Calculated properties

## CaMg₂P₂O₈ in P3̄
DFT (PBEsol) results
theoretical energy band gap: 5.0 eV

## PbSnO₃ in C2/m
DFT (PBEsol) results
theoretical energy band gap: 1.6 eV
measured: PbSnO3 (Fd-3m): band gap 2.8 eV (powder, UV-vis diffuse reflectance)

## Hf₂SnS₃Te₃ in P3m1
r²SCAN+rVV10 results
theoretical energy band gap: 0.0 eV

## NiPt₅Cu₄Ga₂ in C2/m, at 12 GPa
hybrid DFT (HSE06) results
theoretical energy band gap: 0.0 eV

## CrGe₂ in P6₂22
PBE0 results
theoretical energy band gap: 1.8 eV

## Sr₂YNbO₆ in C2/m
SCAN0 results
theoretical energy band gap: 5.9 eV
measured: Sr2YNbO6 (P21/c): band gap 3.9 eV (powder, diffuse reflectance)

## AlBN₂ in P4̄m2, -1% biaxial strain in the (001) plane
rSCAN results
theoretical energy band gap: 3.1 eV

## AgAlSe₂ in P3m1
PBE0 results
theoretical energy band gap: 2.6 eV
measured: AgAlSe2 (I-42d): band gap 2.55 eV

## Zn4SSe3 in Cm
TASK results
theoretical energy band gap: 3.0 eV

## YN in P63/mmc
evGW0@r²SCAN results
theoretical energy band gap: 1.7 eV
measured: YN (Fm-3m): band gap 1.5 eV

## black orthorhombic CsPbI₃, -0.5% biaxial strain in the (001) plane
hybrid DFT (HSE06) results
theoretical energy band gap: 3.3 eV

## ZrAuGe₂ in P4/nmm, on the lattice of ZrCuGe2
hybrid DFT (HSE06) results
theoretical energy band gap: 0.0 eV

## BaAg2SnS4 in I222
DFT (PBEsol) results
theoretical energy band gap: 0.2 eV
measured: band gap 1.77 eV (orthorhombic, single crystal)

## CdPbF6 in R-3
mBJ results
theoretical energy band gap: 4.8 eV

## PbZn₃Se₃Te in P3m1, on the lattice of CdZn3Se3Te
HISS results
theoretical energy band gap: 1.5 eV

## MnCu2Al3 in Cmmm
MS1 results
theoretical energy band gap: 0.0 eV